[r2SCAN+rVV10+SOC] PbCdSn2Se4 (P-1), neutral V_Se (next to 1 Cd, 2 Pb and 3 Sn), periodic cell with 32 atoms: computed largest energy gap near the Fermi level = 0.512 eV, computed energy of the lowest unoccupied state relative to the highest occupied state = 0.512 eV
[hybrid DFT (HSE06)] Na5InO4 (Pmmn), F_O (site 1 of 2), 1 of 16 replaced: computed largest energy gap near the Fermi level = 2.956 eV, computed energy of the lowest unoccupied state relative to the highest occupied state = 0.000 eV
[DFT-LDA] NiV2O6 (Amm2), N substituting for O (2-fold site), 16.7% N (remark: doubtful): computed largest energy gap near the Fermi level = 0.211 eV
[hybrid DFT (HSE06)] Bi2Se3 (R-3c): computed largest energy gap near the Fermi level = 1.210 eV, computed energy of the lowest unoccupied state relative to the highest occupied state = 1.210 eV; vs observed: Bi2Se3 (tetradymite, R-3m): band gap 0.27 eV (298 K)
[hybrid DFT (HSE06)] trigonal GST-147: computed largest energy gap near the Fermi level = 0.542 eV, computed energy of the lowest unoccupied state relative to the highest occupied state = 0.542 eV; vs observed: GeSb4Te7 (amorphous): optical gap 0.5 eV (film, optical transmission)
[hybrid DFT (HSE06)] strontium pyrotantalate (Sr2Ta2O7) (Cmcm), Br_O (site 4 of 5), 1 of 28 replaced (remark: doubtful: the cell isn't fully relaxed): computed largest energy gap near the Fermi level = 4.315 eV, computed energy of the lowest unoccupied state relative to the highest occupied state = 0.000 eV; vs observed: undoped Sr2Ta2O7 (Cmcm): band gap 4.6 eV
[r2SCAN50] NaCaLuH6 (P-6), neutral He interstitial, 27-atom cell: computed largest energy gap near the Fermi level = 6.977 eV, computed energy of the lowest unoccupied state relative to the highest occupied state = 6.977 eV
[hybrid DFT (HSE06)] BaInTaO5 (C2/c), neutral V_Ba, periodic cell with 32 atoms: computed largest energy gap near the Fermi level = 2.477 eV, computed energy of the lowest unoccupied state relative to the highest occupied state = 2.117 eV, total magnetization of the cell = 2 μB, largest local spin magnetic moment μ_spin = 0.602 μB
[vdW-DF-cx] GaAl5As5Sb (P3m1), neutral Al-on-Ga antisite, 48-atom cell: computed largest energy gap near the Fermi level = 0.306 eV, computed energy of the lowest unoccupied state relative to the highest occupied state = 0.306 eV
[hybrid DFT (HSE06)] bismuth phosphate (BiPO4) (Cmcm): computed largest energy gap near the Fermi level = 5.229 eV, computed energy of the lowest unoccupied state relative to the highest occupied state = 5.229 eV; vs observed: BiPO4 (phase not stated): band gap 4.2 eV (approximate value)
[PBE0-1/3] Cd9SnSe8 (R3m), long dopant–dopant distance (remark: doubtful): computed largest energy gap near the Fermi level = 1.369 eV, computed energy of the lowest unoccupied state relative to the highest occupied state = 1.369 eV
[DD-PBE0] cotunnite HfO2 (Pnma): computed largest energy gap near the Fermi level = 5.157 eV, computed energy of the lowest unoccupied state relative to the highest occupied state = 5.157 eV; vs observed: HfO2 (phase not stated): band gap 5.9 eV
[hybrid DFT (HSE06)] Sc4InGa3N8 (P3m1), neutral V_N (site 7 of 8), periodic cell with 48 atoms (remark: doubtful: the k-mesh, or the interpolation on it, may be too coarse): computed largest energy gap near the Fermi level = 1.681 eV, total magnetization of the cell = 0.500 μB, largest local spin magnetic moment μ_spin = 0.051 μB
[PBE0] La3VAlS7 (P6_3), neutral Al_La, periodic cell with 24 atoms (remark: not the ground state): computed largest energy gap near the Fermi level = 2.375 eV, computed energy of the lowest unoccupied state relative to the highest occupied state = 2.375 eV, total magnetization of the cell = 6 μB, largest local spin magnetic moment μ_spin = 2.503 μB
[hybrid DFT (HSE06)] lithium titanium pyrophosphate (LiTiP2O7) (P2_1), As_P (site 2 of 2), 1 of 8 replaced (remark: doubtful): computed largest energy gap near the Fermi level = 2.074 eV
[DFT (r2SCAN)] zinc oxide (ZnO), Bi_Zn, 1 of 24 replaced: computed largest energy gap near the Fermi level = 1.638 eV, computed energy of the lowest unoccupied state relative to the highest occupied state = 0.000 eV; vs observed: undoped ZnO (P63mc): band gap 3.35 eV (300 K)
[hybrid DFT (HSE06)] Ag2Ga2Se3Po (C2): computed largest energy gap near the Fermi level = 0.959 eV, computed energy of the lowest unoccupied state relative to the highest occupied state = 0.959 eV
[DFT (r2SCAN)] barium disilicide (BaSi2) (Pnma), Br_Si (site 1 of 3), 1 of 16 replaced (remark: doubtful): computed largest energy gap near the Fermi level = 0.333 eV; vs observed: undoped BaSi2 (Pnma): band gap 1.3 eV
[hybrid DFT (HSE06)] nickel perrhenate (NiRe2O8) (P-3m1), Tc_Re, 1 of 6 replaced: computed largest energy gap near the Fermi level = 4.317 eV, computed energy of the lowest unoccupied state relative to the highest occupied state = 4.317 eV, total magnetization of the cell = 6 μB, largest local spin magnetic moment μ_spin = 1.761 μB
[DSH] hexagonal perovskite Ba5Nb4O15: computed largest energy gap near the Fermi level = 5.214 eV, computed energy of the lowest unoccupied state relative to the highest occupied state = 5.214 eV; vs observed: band gap 3.78 eV (powder, diffuse reflectance)
[DD-r2SCANH] germanium disulfide (GeS2) (Fdd2): computed largest energy gap near the Fermi level = 4.432 eV, computed energy of the lowest unoccupied state relative to the highest occupied state = 4.432 eV; vs observed: GeS2 (phase not stated): band gap 3.4 eV
[PBEsol0] magnesium iron hydride (Mg2FeH6) (Fm-3m), neutral V_Mg, periodic cell with 36 atoms (remark: doubtful): computed largest energy gap near the Fermi level = 0.871 eV
[DD-RSH-CAM] YInO3 (P63cm): computed largest energy gap near the Fermi level = 4.759 eV, computed energy of the lowest unoccupied state relative to the highest occupied state = 4.759 eV; vs observed: band gap 3.8 eV (powder, diffuse reflectance edge)
[DFT (PBEsol)] zircon-type ZrSiO4, Pt_Zr, 1 of 6 replaced: computed largest energy gap near the Fermi level = 2.136 eV, computed energy of the lowest unoccupied state relative to the highest occupied state = 0.623 eV; vs observed: undoped ZrSiO4 (body-centred tetragonal, I41/amd): band gap 6.5 eV (approximate)
[r2SCAN+rVV10] PdSnS4 (C2/m), P_S (next to 1 Pd and 2 Sn), 1 of 36 replaced (remark: doubtful: the moment doesn't fit the electron count, so bands are partly filled on this k-mesh): computed largest energy gap near the Fermi level = 0.347 eV, computed energy of the lowest unoccupied state relative to the highest occupied state = 0.000 eV
[hybrid DFT (HSE06)] ScBi2S4Br (C2/m): computed largest energy gap near the Fermi level = 2.585 eV, computed energy of the lowest unoccupied state relative to the highest occupied state = 2.585 eV
[hybrid DFT (HSE06)] BeCu2SiS4 (I-42m), Pb_Cu, 1 of 10 replaced: computed largest energy gap near the Fermi level = 2.266 eV, computed energy of the lowest unoccupied state relative to the highest occupied state = 0.000 eV
[HISS] Sr2FeAs2O6 (C2/m) (remark: doubtful): computed largest energy gap near the Fermi level = 4.212 eV
[DFT (PBEsol)] MgZn6S7 (R3m), neutral V_Zn (site 3 of 6), periodic cell with 42 atoms: computed largest energy gap near the Fermi level = 1.863 eV, computed energy of the lowest unoccupied state relative to the highest occupied state = 0.000 eV
[DSH] ZrTiPt2Si2 (P-4m2): computed largest energy gap near the Fermi level = 1.544 eV, computed energy of the lowest unoccupied state relative to the highest occupied state = 1.544 eV
[PBEsol+SOC] InSiTe3 (P-31m): computed largest energy gap near the Fermi level = 0.246 eV, computed energy of the lowest unoccupied state relative to the highest occupied state = 0.246 eV
[r2SCAN+D3(BJ)] Ag2HgSiSSe3 (Cm), As substituting for S, 1 in 4: computed largest energy gap near the Fermi level = 0.217 eV, computed energy of the lowest unoccupied state relative to the highest occupied state = 0.000 eV